Calculated properties

- Y2ZnNiSe5 (space group P-3m1): r²SCAN+rVV10 calculated band gap 0.0 eV
- BiInTi$_3$ (space group P4/nmm): r²SCAN+rVV10 calculated band gap 0.0 eV
- In$_2$IrO$_5$ (space group Pc): r2SCAN meta-GGA calculated band gap 0.0 eV
- O3-NaO$_2$Rh: r2SCAN meta-GGA calculated band gap 1.7 eV; vs observed: band gap 1.8 eV (298 K, UV-vis diffuse reflectance)